Compound  Symmetry  System  Functional  Volume [Å³/atom]  experiment
monoclinic In6Se7  P2_1/m  (001) in-plane biaxial strain of +1.6%  PBEsol  25.7  unstrained In6Se7 (P21): volume 25.55 Å³/atom (diffraction)
cubic K2AuBi  F-43m  -  PBE  30.1  -